[PBE] Mn2CO (space group R-3m): theoretical band gap = 0.00 eV
[PBE] TiNb2TaC4 (space group P2/m): theoretical band gap = 0.00 eV
[PBE+SOC] InGaPSb (space group P3m1), [1-100]–[11-20] shear strain: +1.5%: theoretical band gap = 0.00 eV
[PBE+D3(BJ)] HgSnSe3 (space group P3m1): theoretical band gap = 0.00 eV
[PBE] ordered Cd0.5Zn0.5Se (space group P3m1): theoretical band gap = 0.62 eV [expt.: Cd0.5Zn0.5Se (alloy, F-43m): band gap 2.1 eV (experimental value quoted from Adachi's 2009 compilation)]
[PBEsol] Ta2O5 (space group Cmmm): theoretical band gap = 2.15 eV [expt.: Ta2O5 (phase not stated): band gap 4.0 eV]
[LDA] epsilon-Cu3Sn (space group Pmmn), -2.4% biaxial strain in the (001) plane: theoretical band gap = 0.00 eV [expt.: unstrained Cu3Sn (Cmcm): band gap 0 eV (metallic, no gap)]
[PBE+D3(BJ)] NbWS3Te (space group Pm), ε_biax = +0.5% in the (001) plane: theoretical band gap = 0.00 eV